Simulation summary

compound, symmetry, case, lab value, functional, calculated electronic band gap [eV]
FrInO2, "I-42d, No. 122", +1% uniaxial strain parallel to [100], -, DD-r²SCANH, 4.25
MgSn3O4, "Pmm2, No. 25", -, -, GW (G0W0@r²SCAN), 1.15
CsIO3, Pmn21, -, CsIO3 (R3m): band gap 4.2 eV (powder), PBE0-1/3+SOC, 5.82
Sr2SBr2, "R-3m, No. 166", -, -, B1WC, 4.65
ZrCuSn, "P63mc, No. 186", (0001) plane strained biaxially by +1%, -, HSE06, 0.00
MgCdSe2, "P-4m2, No. 115", (100) plane strained biaxially by -1.5%, -, HISS, 2.72
HfV4Se10, "P-3m1, No. 164", -, -, r2SCAN, 0.00
Mg2Zr2Ag, "I4/mmm, No. 139", -, -, r2SCAN, 0.00